Calculated properties

Within r2SCAN, substitutional Ge on the O site (site 8 of 8) in beta-BiTaO4 (1 in 16) is found to have a calculated largest spacing between adjacent energy levels near the Fermi level of 1.412 eV and a calculated E_LUMO − E_HOMO of 1.412 eV. Experimentally, undoped BiTaO4 (P-1) has a band gap of 2.77 eV (powder, UV-visible diffuse reflectance).
Substitutional Se on the Cl site in Na3InCl6 (No. 148) (1 in 18) was studied in DD-r²SCANH (remark: doubtful), where its calculated largest spacing between adjacent energy levels near the Fermi level equals 3.829 eV.
Within HISS+SOC, substitutional Pb on the Ge site in MgGeP2 (No. 122) (25% Pb) is found to have a calculated largest spacing between adjacent energy levels near the Fermi level of 2.189 eV and a calculated E_LUMO − E_HOMO of 2.189 eV. Measurements on undoped MgGeP2 (sphalerite, F-43m) find a band gap of 2.0 eV.
Within HSE06, a neutral missing O atom (site 3 of 3) in ordered Ba0.5Sr0.5Al2O4 (No. 44) (28-atom cell) is found to have a calculated largest spacing between adjacent energy levels near the Fermi level of 4.211 eV and a calculated E_LUMO − E_HOMO of 4.211 eV.
Within LDA, a neutral missing Cd atom (site 4 of 6) in ordered Mg0.25Cd0.75S0.75Te0.25 (No. 8) (32-atom cell) is found to have a calculated largest spacing between adjacent energy levels near the Fermi level of 0.874 eV and a calculated E_LUMO − E_HOMO of 0.874 eV.
BaNi2P2O8 (R-3) was studied in LDA+U (remark: not the ground state), where its calculated largest spacing between adjacent energy levels near the Fermi level equals 3.072 eV and its calculated E_LUMO − E_HOMO equals 3.072 eV.
Substitutional Si on the As site in CsMg4P2As (No. 123) (1 in 4) was studied in B1WC, where its calculated largest spacing between adjacent energy levels near the Fermi level equals 1.296 eV, its calculated E_LUMO − E_HOMO equals 0.000 eV, its net magnetic moment of the simulation cell (spin only) equals 1 Bohr magnetons and its maximum local spin moment equals 0.145 Bohr magnetons.
Within r²SCAN-L, substitutional Rh on the Nb site in B-Nb2O5 (No. 15) (1 in 8) (remark: doubtful) is found to have a calculated largest spacing between adjacent energy levels near the Fermi level of 0.895 eV. In experiments on undoped Nb2O5 (phase not stated), the band gap is 3.48 eV.
A neutral missing Te atom (next to 6 Ba) in Ba2SnTe3 (No. 164) (24-atom cell) was studied in HSE06, where its calculated largest spacing between adjacent energy levels near the Fermi level equals 1.656 eV and its calculated E_LUMO − E_HOMO equals 0.000 eV.
Neutral interstitial Li in Na2CS3 (No. 15) (36-atom cell) was studied in HSE06, where its calculated largest spacing between adjacent energy levels near the Fermi level equals 2.184 eV and its calculated E_LUMO − E_HOMO equals 0.000 eV.
Within PBEsol, substitutional Mg on the W site in alpha-WO3 (No. 129) (1 in 8) is found to have a calculated largest spacing between adjacent energy levels near the Fermi level of 1.064 eV and a calculated E_LUMO − E_HOMO of 0.000 eV. Measurements on undoped WO3 (phase not stated) find a band gap of 2.8 eV (indirect, approximate).
Substitutional Ag on the Hg site in BeHgS2 (No. 115) (1 in 8) was studied in HSE06, where its calculated largest spacing between adjacent energy levels near the Fermi level equals 1.979 eV and its calculated E_LUMO − E_HOMO equals 0.000 eV.
Substitutional Te on the Br site in RbBrCl2 (No. 166) (1 in 12) was studied in HSE06 (remark: doubtful), where its calculated largest spacing between adjacent energy levels near the Fermi level equals 1.194 eV.
Neutral interstitial Cu in Tl3SeI (No. 194) (30-atom cell) was studied in PBEsol, where its calculated largest spacing between adjacent energy levels near the Fermi level equals 0.637 eV and its calculated E_LUMO − E_HOMO equals 0.000 eV.
Within r2SCAN, substitutional Bi on the Sn site (site 1 of 2) in ordered Na0.5Li0.5SnBr3 (No. 146) (1 in 6) is found to have a calculated largest spacing between adjacent energy levels near the Fermi level of 1.963 eV and a calculated E_LUMO − E_HOMO of 0.000 eV.
Al3As2Sb (P63mc) was studied in HSE06, where its calculated largest spacing between adjacent energy levels near the Fermi level equals 1.434 eV and its calculated E_LUMO − E_HOMO equals 1.434 eV.
Si substituting for Sb in NaBeSb (P63/mmc) (1 in 8) was studied in HSEsol, where its calculated largest spacing between adjacent energy levels near the Fermi level equals 1.226 eV and its calculated E_LUMO − E_HOMO equals 0.000 eV.
Substitutional Mg on the Cu site in Cu2ZnSiSe3Te (No. 8) (1 in 8) was studied in HSE06, where its calculated largest spacing between adjacent energy levels near the Fermi level equals 1.141 eV and its calculated E_LUMO − E_HOMO equals 0.000 eV.
Substitutional Pt on the Se site (site 1 of 2) in epsilon-InSe (1 in 16) was studied in LDA, where its calculated largest spacing between adjacent energy levels near the Fermi level equals 0.620 eV and its calculated E_LUMO − E_HOMO equals 0.620 eV. Experiment gives undoped InSe (P-6m2) a band gap of 1.31 eV (4 K, near-band-edge photoluminescence peak).
Within HSE06+D3(BJ), substitutional Ta on the Zr site in ZrBr2I2 (No. 2) (1 in 6) (remark: doubtful) is found to have a calculated largest spacing between adjacent energy levels near the Fermi level of 1.456 eV.
A neutral Nb vacancy in NbTeBr3 (P2/c) (40-atom cell) was studied in HSE06+SOC, where its calculated largest spacing between adjacent energy levels near the Fermi level equals 0.950 eV, its calculated E_LUMO − E_HOMO equals 0.950 eV, its net magnetic moment of the simulation cell (spin only) equals 0.992 Bohr magnetons, its maximum local spin moment equals 0.411 Bohr magnetons and its maximum absolute site-resolved orbital moment m_orb equals 0.003 Bohr magnetons.
K2SiH6 (No. 225) was studied in B1WC, where its calculated largest spacing between adjacent energy levels near the Fermi level equals 2.976 eV and its calculated E_LUMO − E_HOMO equals 2.976 eV.
Neutral interstitial He in BaInVF6 (No. 156) (27-atom cell) was studied in PBEsol (remark: doubtful), where its calculated largest spacing between adjacent energy levels near the Fermi level equals 1.389 eV.
Within HISS, ordered K0.5Na0.5LiS (No. 99) is found to have a calculated largest spacing between adjacent energy levels near the Fermi level of 4.276 eV and a calculated E_LUMO − E_HOMO of 4.276 eV.